{"formula": "Ti4V2C3N3", "sg": "P3m1", "case": "O substituting for N (site 2 of 3), 11.1% O", "xc": "DFT-r2SCAN", "a [Å]": 2.990, "cell parameter along the c axis [Å]": 14.63, "⟨d⟩ from the doped site to its 6 NNs [Å]": 2.217, "change in average atomic volume [%]": 0.299}
{"formula": "Pt1 S6 Sn2", "sg": "C2/m, no. 12", "xc": "HSE06+D3", "a [Å]": 13.36, "unit cell dimension b [Å]": 3.608, "cell parameter along the c axis [Å]": 8.494, "ρ [g cm⁻³]": 5.252, "⟨dNN⟩ [Å]": 2.449, "lattice parameter β (conventional cell) [degrees]": 105.2}
{"formula": "Au1 In1 Te2", "sg": "Pbcn, no. 60", "xc": "r2SCAN+D3(BJ)", "a [Å]": 6.300, "unit cell dimension b [Å]": 13.03, "cell parameter along the c axis [Å]": 6.241}
{"formula": "spinel nickel germanate", "case": "As atom occupying a Ge lattice site, 1 out of 4", "xc": "DFT-r2SCAN", "a [Å]": 8.255, "⟨d⟩ from the doped site to its 4 NNs [Å]": 1.840, "change in average atomic volume [%]": 1.215}
{"formula": "Al2 Co3 Mg1", "sg": "P4/mmm, no. 123", "xc": "DFT-PBEsol", "a [Å]": 2.856, "cell parameter along the c axis [Å]": 8.738, "ρ [g cm⁻³]": 5.941, "⟨dNN⟩ [Å]": 2.452, "shortest interatomic distance [Å]": 2.412}
{"formula": "TlF", "sg": "Pbcm", "xc": "r2SCAN+rVV10", "a [Å]": 6.047, "unit cell dimension b [Å]": 5.341, "cell parameter along the c axis [Å]": 5.049, "ρ [g cm⁻³]": 9.098, "⟨dNN⟩ [Å]": 2.434, "average interlayer spacing [Å]": 6.047, "lab value": "a = 6.096, b = 5.489, c = 5.183 Å (diffraction, on the paper's own axes), density = 8.23 g/cm³ (277 K)"}
{"formula": "Mg2ZnO3", "sg": "Ama2", "case": "S substituting for O (site 1 of 3), 1 in 12", "xc": "DFT-r2SCAN", "a [Å]": 5.776, "unit cell dimension b [Å]": 7.959, "cell parameter along the c axis [Å]": 7.920, "⟨d⟩ from the doped site to its 4 NNs [Å]": 2.298, "change in average atomic volume [%]": 5.082}
{"formula": "spinel magnesium orthogermanate", "case": "Cd atom occupying a Mg lattice site, 1 out of 16", "xc": "DFT-r2SCAN", "a [Å]": 8.292, "⟨d⟩ from the doped site to its 6 NNs [Å]": 2.225, "change in average atomic volume [%]": 1.616}
{"formula": "hafnium nitride", "sg": "P6_3/mmc, no. 194", "xc": "DFT-r2SCAN", "a [Å]": 3.143, "cell parameter along the c axis [Å]": 5.429}
{"formula": "Co1 Mo1 Si1", "sg": "F-43m, no. 216", "case": "Pt atom occupying a Co lattice site, 1 out of 8", "xc": "DFT-PBEsol", "a [Å]": 5.537, "⟨d⟩ from the doped site to its 8 NNs [Å]": 2.532, "change in average atomic volume [%]": 2.540}
{"formula": "Cu2GeS3", "sg": "Cmc21", "case": "In substituting for Ge, 1 in 6", "xc": "DFT-r2SCAN", "a [Å]": 11.16, "unit cell dimension b [Å]": 6.451, "cell parameter along the c axis [Å]": 6.191, "⟨d⟩ from the doped site to its 4 NNs [Å]": 2.458, "change in average atomic volume [%]": 1.497}
{"formula": "Cl6 In1 Ti1 Tl2", "sg": "R-3, no. 148", "xc": "DFT-r2SCAN", "a [Å]": 7.899, "cell parameter along the c axis [Å]": 16.32}
{"formula": "Au8 Ga3 Sn2", "sg": "C2/m, no. 12", "case": "Ge atom occupying a Ga lattice site (8-fold site), 1 out of 6", "xc": "DFT-r2SCAN", "a [Å]": 13.87, "unit cell dimension b [Å]": 7.846, "cell parameter along the c axis [Å]": 5.043, "⟨d⟩ from the doped site to its 8 NNs [Å]": 2.797, "change in average atomic volume [%]": 0.197}
{"formula": "CaZn2TeO6", "sg": "R3", "xc": "DFT-HSE06", "a [Å]": 5.331, "cell parameter along the c axis [Å]": 14.43}
{"formula": "Ag2 K2 Te4 Zr1", "sg": "C222, no. 21", "xc": "DFT-r2SCAN", "a [Å]": 6.470, "unit cell dimension b [Å]": 14.75, "cell parameter along the c axis [Å]": 6.460}
{"formula": "CrB-type nickel monoboride", "case": "Al atom occupying a Ni lattice site, 1 out of 12", "xc": "DFT-r2SCAN", "a [Å]": 2.967, "unit cell dimension b [Å]": 7.352, "cell parameter along the c axis [Å]": 2.963, "⟨d⟩ from the doped site to its 7 NNs [Å]": 2.229, "change in average atomic volume [%]": 2.309}